We ran RPBE on a (010)-oriented orthorhombic ZrGaGe surface [Cmcm] and found that its DFT (RPBE) adsorption energy for O* is -0.095 eV. We ran r2SCAN on rhombohedral Pd3Ag2 [R-3m] and found that its mass per unit volume is 11.27 g/cm^3, its decomposition energy (negative if stable) is 37 meV/atom, its cohesive energy is 3.63 eV atom⁻¹ and its total density of states (TDOS) at EF is 0.72 per eV per atom. When a (102)-oriented tetragonal YRuIn5 surface [P4/mmm] is calculated with r2SCAN, the workfunction is 4.02 eV. We ran r2SCAN on cubic Pb2Pa2O7 [Fd-3m] and found that its shear modulus G is 49 GPa and its Young's modulus is 130 GPa. When rock-salt SnTe [Fm-3m] is calculated with r2SCAN+rVV10, the mean atomic volume is 31.9 Å³/atom. Experimentally, it has a volume of 31.55 Å³/atom (diffraction). We ran r2SCAN on Tb18Os35InSi36 [C2] and found that its mass per unit volume is 11.71 g/cm^3, its decomposition energy (negative if stable) is 15 meV/atom and its total density of states (TDOS) at EF is 0.48 per eV per atom. When the (001) surface of Cu2Te3 [C2/m] is calculated with RPBE, the RPBE-calculated adsorption energy E_ads for COOH is 0.10 eV, the RPBE-calculated adsorption energy E_ads for HCOO is 0.08 eV and the difference in adsorption energies ΔΔE_ads(COOH − HCOO) at the RPBE level is 0.026 eV. When monoclinic SrP2O6 [P21/c] is calculated with HSE06, the mean atomic volume is 14.1 Å³/atom. As measured, SrP2O6 (P21/c) has a volume of 13.76 Å³/atom (diffraction). When a (100)-oriented λ-MnO2 surface is calculated with r2SCAN, the valence band maximum below the vacuum level is 6.75 eV. We ran r2SCAN on the (001) surface of Co2Te3O8 [C2/c] and found that its surface energy σ is 0.41 J m⁻². When tetragonal LuIn23Al8P32 [P-42m] is calculated with r2SCANh, the E_form is -0.51 eV atom⁻¹. We ran r2SCAN+rVV10 on triclinic SbPO2F6 [P-1] and found that its mean atomic volume is 13.6 Å³/atom. We ran r2SCANh on Bi2ZrO5 [Pnma] and found that its net spin moment is 0.00 μB/atom. When cubic SiO2 [Fd-3m] is calculated with HSE06, the E_form is -2.92 eV atom⁻¹. Experimentally, it has a formation enthalpy of -905.5 kJ/mol (high cristobalite, 298 K). When the (20-21) surface of MgNi3Rh3P4 [P-6m2] (no spin) is calculated with PBEsol, the surface energy σ is 1.38 J m⁻². We ran r2SCAN on orthorhombic Pb7GeO16 [Immm] and found that its E_form is -1.02 eV atom⁻¹. When tetragonal NdIr2Zn9 [I41/amd] is calculated with r2SCAN, the mean atomic volume is 15.7 Å³/atom. When tetragonal Be2PbSiP4 [I-4] is calculated with r2SCAN+rVV10, the mass per unit volume is 4.22 g/cm^3, the decomposition energy (negative if stable) is 130 meV/atom and the cohesive energy is 3.99 eV atom⁻¹. We ran r2SCAN on Sr7Al12ReO24Se2 [Cm] and found that its E_form is -3.04 eV atom⁻¹. When Cs2SiF6 [Fm-3m] is calculated with r2SCAN+rVV10 (remark: or more), the valence-band DOS effective mass is 50.00 m_e, the mh* along the lightest direction is 50.00 m_e and the effective hole mass mh* along the direction of largest mass is 50 m_e. When the (111) surface of Cu16Zn8Ge8OS31 [Cm] is calculated with r2SCAN, the surface energy σ is 0.55 J m⁻². When the (100) surface of Ti2Ga2Al [P4/m] is calculated with r2SCAN+rVV10, the surface energy σ is 1.96 J m⁻². When orthorhombic TaSi [Immm] (temperature: 1600) is calculated with PET-MAD, the difference between the highest and lowest coefficients of linear thermal expansion along the lattice axes over 300–1600 K, from molecular dynamics with a universal machine-learning interatomic potential is 24.8 ×10⁻⁶ K⁻¹. When trigonal Ti3NbAl2C2 [P3m1] is calculated with PBEsol, the E_form is -0.72 eV atom⁻¹.